Computed values

Within DFT-PBEsol, elemental antimony in P4/mmm, #123 is found to have a volumetric mass density of 7.036 g/cm^3, a mean nearest-neighbour distance of 3.047 Å, a unit-cell edge length a of 3.071 Å, a lattice constant c of 3.047 Å and an average of the 6 shortest interatomic distances from the Sb site of 3.063 Å. When Sb (hex, R-3m) is measured, the density is 6.697 g/cm³. Within DFT-r2SCAN, Pd4AgAu2 in C2, #5 (C2 ordering) is found to have a volumetric mass density of 13.75 g/cm^3, a mean nearest-neighbour distance of 2.808 Å, a unit-cell edge length a of 4.896 Å, a b-axis length of 19.87 Å, a lattice constant c of 4.895 Å and an interaxial angle β in the conventional cell of 109.8 degrees. As2O2Se in I4/mmm, #139 was studied in DFT-r2SCAN, where its volumetric mass density equals 6.081 g/cm^3, its mean nearest-neighbour distance equals 2.290 Å, its unit-cell edge length a equals 3.572 Å, its lattice constant c equals 11.16 Å and its average of the 4 shortest interatomic distances from the As site equals 2.104 Å. Within DFT-PBEsol, In2AlGaTe4 in Cm is found to have a volumetric mass density of 5.945 g/cm^3, a mean nearest-neighbour distance of 2.792 Å, a unit-cell edge length a of 6.820 Å, a b-axis length of 12.10 Å, a lattice constant c of 6.605 Å and an interaxial angle β in the conventional cell of 121.0 degrees. CoNiAl2 in P4/mmm, #123 was studied in DFT-r2SCAN, where its volumetric mass density equals 6.191 g/cm^3, its mean nearest-neighbour distance equals 2.458 Å, its unit-cell edge length a equals 2.821 Å, its lattice constant c equals 5.785 Å and its average of the 8 shortest interatomic distances from the Co site equals 2.452 Å. NbO3 in P21/m, #11 was studied in r2SCAN+D3(BJ), where its volumetric mass density equals 5.763 g/cm^3, its mean nearest-neighbour distance equals 2.036 Å, its unit-cell edge length a equals 4.044 Å, its b-axis length equals 2.942 Å, its lattice constant c equals 6.887 Å and its interaxial angle β in the conventional cell equals 97.73 degrees. Within DFT-r2SCAN, MgAu2Ga in Fm-3m, #225 is found to have a volumetric mass density of 11.95 g/cm^3, a mean nearest-neighbour distance of 2.803 Å, a unit-cell edge length a of 6.473 Å and an average of the 8 shortest interatomic distances from the Ga site of 2.803 Å. Rh2MnIn in P4/mmm, #123 was studied in DFT-r2SCAN, where its volumetric mass density equals 10.18 g/cm^3, its mean nearest-neighbour distance equals 2.689 Å, its unit-cell edge length a equals 3.134 Å, its lattice constant c equals 6.237 Å and its average of the 13 shortest interatomic distances from the Rh site equals 2.861 Å. Pu2O2Te in P-3m1 was studied in DFT-PBEsol, where its volumetric mass density equals 11.31 g/cm^3, its mean nearest-neighbour distance equals 2.454 Å, its unit-cell edge length a equals 3.899 Å, its lattice constant c equals 7.223 Å and its average of the 6 shortest interatomic distances from the Te site equals 3.140 Å. Within DFT-r2SCAN, La2CuAu3Sb4 in P-4m2 is found to have a volumetric mass density of 9.549 g/cm^3, a mean nearest-neighbour distance of 2.840 Å, a unit-cell edge length a of 4.821 Å, a lattice constant c of 10.62 Å and a mean radius of the first coordination shell around the antimony site of 2.746 Å. Sr2PdAg in Fm-3m, #225 was studied in DFT-r2SCAN, where its volumetric mass density equals 5.898 g/cm^3, its mean nearest-neighbour distance equals 3.290 Å, its unit-cell edge length a equals 7.598 Å and its min. NN distance for Pd equals 3.290 Å. Within DFT-PBEsol, FeV2Si2 in P4/mbm, #127 is found to have a volumetric mass density of 5.784 g/cm^3, a mean nearest-neighbour distance of 2.349 Å, a unit-cell edge length a of 5.999 Å, a lattice constant c of 3.412 Å and an average of the 15 shortest interatomic distances from the V site of 2.767 Å. SnZnGe2O6 in R3, #146 (R3-ordered, unlike-pair fraction 42%) was studied in DFT-r2SCAN, where its volumetric mass density equals 4.914 g/cm^3 and its mean nearest-neighbour distance equals 1.923 Å. Nd2FeCrO6 in P4/mmm was studied in DFT-PBEsol, where its volumetric mass density equals 7.564 g/cm^3, its mean nearest-neighbour distance equals 2.040 Å, its unit-cell edge length a equals 3.764 Å, its lattice constant c equals 7.630 Å and its average of the 6 shortest interatomic distances from the Cr site equals 1.888 Å. Within DFT-r2SCAN, GaAlPAs in Cm, #8 is found to have a volumetric mass density of 3.904 g/cm^3, a mean nearest-neighbour distance of 2.395 Å, a unit-cell edge length a of 17.15 Å, a b-axis length of 3.936 Å, a lattice constant c of 7.871 Å and an interaxial angle β in the conventional cell of 103.3 degrees. Within DFT-PBEsol, FeRhCu in P4/nmm, #129 is found to have a volumetric mass density of 10.15 g/cm^3, a mean nearest-neighbour distance of 2.533 Å, a unit-cell edge length a of 2.615 Å, a lattice constant c of 10.64 Å and an average of the 12 shortest interatomic distances from the Cu site of 2.549 Å. Pd2AuTl in P4/mmm, #123 was studied in DFT-r2SCAN, where its volumetric mass density equals 14.60 g/cm^3 and its mean nearest-neighbour distance equals 2.839 Å. Within DFT-PBEsol, Pd2Zn in Pnma is found to have a volumetric mass density of 10.94 g/cm^3, a mean nearest-neighbour distance of 2.564 Å, a unit-cell edge length a of 5.306 Å, a b-axis length of 4.121 Å, a lattice constant c of 7.723 Å and an average of the 12 shortest interatomic distances from the Zn site of 2.744 Å. Experimentally, it has a = 5.35, b = 4.14, c = 7.65 Å (on the paper's own axes). Cs4NiO4 in C2/m, #12 was studied in DFT-r2SCAN, where its volumetric mass density equals 5.146 g/cm^3, its mean nearest-neighbour distance equals 2.323 Å, its unit-cell edge length a equals 10.26 Å, its b-axis length equals 6.639 Å, its lattice constant c equals 6.558 Å and its interaxial angle β in the conventional cell equals 109.0 degrees. Mg3LaPr2Ag3 in Amm2, #38 was studied in DFT-PBEsol, where its volumetric mass density equals 6.149 g/cm^3, its mean nearest-neighbour distance equals 2.971 Å, its unit-cell edge length a equals 4.362 Å, its b-axis length equals 13.26 Å, its lattice constant c equals 7.633 Å and its average of the 11 shortest interatomic distances from the Pr site equals 3.342 Å. Within DFT-r2SCAN, In5N4P in I-4m2 is found to have a volumetric mass density of 6.322 g/cm^3, a mean nearest-neighbour distance of 2.218 Å, a unit-cell edge length a of 3.683 Å, a lattice constant c of 25.60 Å and a mean radius of the first coordination shell around the indium site of 2.191 Å. Within DFT-r2SCAN, LaLiIn in P63/mmc, #194 is found to have a volumetric mass density of 5.479 g/cm^3, a mean nearest-neighbour distance of 3.115 Å, a unit-cell edge length a of 5.122 Å, a lattice constant c of 6.952 Å and an average of the 10 shortest interatomic distances from the Li site of 3.293 Å. Within DFT-r2SCAN, ScO3 in Cmcm, #63 is found to have a volumetric mass density of 3.915 g/cm^3, a mean nearest-neighbour distance of 1.675 Å, a unit-cell edge length a of 3.684 Å, a b-axis length of 10.78 Å, a lattice constant c of 3.972 Å and an average of the 4 shortest interatomic distances from the Sc site of 2.154 Å. Mn2CAs2O2 in C2/m, #12 was studied in rev-vdW-DF2, where its volumetric mass density equals 4.442 g/cm^3, its mean nearest-neighbour distance equals 1.870 Å, its unit-cell edge length a equals 5.830 Å, its b-axis length equals 3.474 Å, its lattice constant c equals 11.21 Å and its interaxial angle β in the conventional cell equals 90.54 degrees. bismuthyl fluoride in R-3m, #166 was studied in DFT-PBEsol, where its volumetric mass density equals 8.825 g/cm^3, its mean nearest-neighbour distance equals 2.325 Å, its unit-cell edge length a equals 3.967 Å, its lattice constant c equals 20.21 Å and its average of the 8 shortest interatomic distances from the Bi site equals 2.465 Å. In experiments on BiOF (zavaritskite, P4/nmm), the density is 9.21 g/cm³ (calculated from X-ray cell). Within DFT-r2SCAN, CoNiCu3Al5 in Cm, #8 is found to have a volumetric mass density of 5.609 g/cm^3, a mean nearest-neighbour distance of 2.412 Å, a unit-cell edge length a of 11.86 Å, a b-axis length of 3.996 Å, a lattice constant c of 6.593 Å and an interaxial angle β in the conventional cell of 122.9 degrees. Within r2SCAN+D3(BJ), ZrRe3S5Te3 in P3m1, #156 is found to have a volumetric mass density of 7.736 g/cm^3, a mean nearest-neighbour distance of 2.512 Å, a unit-cell edge length a of 3.415 Å, a lattice constant c of 25.35 Å and an average of the 6 shortest interatomic distances from the Re site of 2.503 Å. NbRu2Ag in P4/mmm, #123 was studied in DFT-r2SCAN, where its volumetric mass density equals 11.03 g/cm^3, its mean nearest-neighbour distance equals 2.742 Å, its unit-cell edge length a equals 4.051 Å, its lattice constant c equals 3.695 Å and its average of the 12 shortest interatomic distances from the Ag site equals 2.783 Å. SrPbCu2As2 in P-3m1 was studied in DFT-r2SCAN, where its volumetric mass density equals 7.225 g/cm^3, its mean nearest-neighbour distance equals 2.681 Å, its unit-cell edge length a equals 4.197 Å, its lattice constant c equals 8.614 Å and its average of the 12 shortest interatomic distances from the Pb site equals 3.214 Å. InGaAlN3 in I4mm, #107 was studied in DFT-r2SCAN, where its volumetric mass density equals 6.437 g/cm^3, its mean nearest-neighbour distance equals 1.999 Å, its unit-cell edge length a equals 2.942 Å, its lattice constant c equals 15.12 Å and its average of the 5 shortest interatomic distances from the N site equals 2.118 Å. copper iron tin sulphide in Fmm2, #42 was studied in DFT-PBEsol, where its volumetric mass density equals 4.691 g/cm^3, its mean nearest-neighbour distance equals 2.279 Å, its unit-cell edge length a equals 7.600 Å, its b-axis length equals 7.608 Å, its lattice constant c equals 10.53 Å and its average of the 4 shortest interatomic distances from the Fe site equals 2.243 Å. Experimentally, Cu2FeSnS4 (stannite, I-42m) has a density of 4.4 g/cm³ (mineral specific gravity). Sn6SSeTe4 in Cm, #8 was studied in DFT-HSE06, where its volumetric mass density equals 5.990 g/cm^3, its mean nearest-neighbour distance equals 2.927 Å, its unit-cell edge length a equals 19.54 Å, its b-axis length equals 4.375 Å, its lattice constant c equals 8.988 Å and its interaxial angle β in the conventional cell equals 105.8 degrees.